Simulation summary

Crystal  Space group  System  observed  Method  Remark  Result
BiIr₂NbS₈  Pmn2₁, no. 31  two-dimensional crystal, thickness of 2 layers  -  DFT-LDA  doubtful  valence band maximum below the vacuum level 5.83 eV
Bi₂SSeTe  R3m, no. 160  two-dimensional crystal, 1L  -  PBE+D3  doubtful  valence band maximum below the vacuum level 5.92 eV
rock-salt CaTe  Fm-3m  -  optical gap = 4.1 eV  PBEsol+D3(BJ)  -  calculated band gap 1.43 eV
Al4P3N  P-43m  -  -  GGA-PBEsol  -  calculated density 2.570 g/cm³; avg. NN distance rNN 2.121 Å; unit-cell edge length a 5.178 Å; average distance d_avg from N to the 4 nearest atoms 1.992 Å; average distance d_avg from P to the 4 nearest atoms 2.337 Å
B1 PbTe (0 0 1) surface  -  film 12.9 angstroms in thickness  PbTe (Fm-3m): electron affinity = 4.6 eV  r2SCAN meta-GGA  -  electron affinity χ 3.35 eV
L12 Ni₃Fe  -  -  ordered moment = 3 μB (for Fe, ordered alloy, approximate value, neutron scattering)  WC  -  DOS within ~0.4 eV of EF 0.872 states/eV per atom; degree of spin polarisation around EF -58.05 %; highest spin magnetic moment among all atomic sites 2.920 μB
WN (101̄0) surface  P6₃mc, no. 186  film 5.0 angstroms in thickness  -  RPBE  doubtful  DOS within ~0.4 eV of EF 0.796 states/eV per atom
SnGeSe₄  -  In_{Ge} in a sheet, 16.7% In-doped  -  HSEsol  doubtful: the k-mesh, or the interpolation on it, may be too coarse  calculated largest spacing between adjacent energy levels near the Fermi level 0.598 eV; calculated electronic gap between occupied and empty levels 0.101 eV; net spin magnetisation per cell 1 μB; highest spin magnetic moment among all atomic sites 0.054 μB
Ni₅Li₄Ga (1 1 0) surface  P4/m, no. 83  film 4.4 angstroms in thickness  -  GGA-PBE  -  specific surface energy 1.15 J/m^2
Cd2Al3InO8  R-3m  -  -  GGA-PBE  -  ΔHf -2.17 eV per atom
pseudobrookite MgTi₂O₅ (0 0 1) surface  -  film 10.1 angstroms in thickness  -  MACE-MPA-0 (machine-learned potential)  -  specific surface energy 1.11 J/m^2
Sc₅Al₂N₇  R3̄m, no. 166  -  -  GGA-PBEsol  -  calculated largest spacing between adjacent energy levels near the Fermi level 0.216 eV; calculated electronic gap between occupied and empty levels 0.216 eV
ferroelectric NaNO₂  -  V_{O}×, simulation box of 32 atoms  -  DFT-LDA  -  net spin magnetisation per cell 2 μB; highest spin magnetic moment among all atomic sites 1.353 μB
Mn2Fe3  -  (001) film, about 13 Å thick ({310} on the underlying cubic axes), with Co for the outermost Mn  -  r2SCAN meta-GGA  -  net magnetization 2.02 μB per atom
2H-AlN  -  C_{N}, 1 in every 18 substituted  undoped AlN (wurtzite, P63mc): band gap = 6.0 eV (300 K)  GGA-PBE  -  calculated largest spacing between adjacent energy levels near the Fermi level 3.236 eV; calculated electronic gap between occupied and empty levels 0.240 eV
AlGaO₃  P1̄, no. 2  Pb_{Al}, 1 in every 6 substituted  -  r2SCAN meta-GGA  doubtful  net spin magnetisation per cell 1 μB
CdZn3SO3  Pm  -  -  SevenNet-l3i5 (machine-learned potential)  -  arithmetic mean of the Voigt and Reuss shear moduli 26.47 GPa; Young's modulus E in the Hill approximation 71.48 GPa; max. Γ phonon freq. (computed cell) 505.2 cm^-1; mixing enthalpy with respect to Amm2 CdZn₃O₄ and Amm2 CdZn₃S₄ 40.95 meV per atom
TiO₂ (0 1 0) surface  Pnma, no. 62  film 5.6 angstroms in thickness  -  GGA-PBEsol  -  avg. NN distance rNN 1.803 Å; film thickness t from the outermost nuclear positions 4.978 Å; min. internuclear distance 1.797 Å
wurtzite AlP  P6₃mc, no. 186  Sb_{P}, 1 in every 18 substituted  undoped AlP (F-43m): band gap = 2.45 eV (300 K, indirect)  GGA-PBE  -  calculated largest spacing between adjacent energy levels near the Fermi level 1.766 eV; calculated electronic gap between occupied and empty levels 1.766 eV
Ta₂Nb₃CN₄ (1 1 0) surface  I4/mmm, no. 139  film 8.8 angstroms in thickness  -  GGA-PBEsol  -  calculated band gap 0.00 eV
WMoSi₄ (1 0 0) surface  C2/m, no. 12  film 4.1 angstroms in thickness  -  RPBE  -  calculated band gap 0.00 eV
HfZrSSe₃  Pm, no. 6  two-dimensional crystal, 1L  -  PBE+D3(BJ)  -  energy of cleavage 0.42 J/m^2
SnCuO₂  P4mm, no. 99  two-dimensional crystal, 1L  -  rVV10  -  avg. NN distance rNN 2.036 Å; height difference Δz between the highest and lowest atoms 1.574 Å; unit-cell edge length a 3.847 Å
Rb₂CO₃  P6₃/mcm, no. 193  -  Rb2CO3 (P21/c): formation enthalpy = -273.22 kcal/mol (298 K)  revPBE  doubtful: it includes the strain energy of another functional's geometry  ΔHf -1.56 eV per atom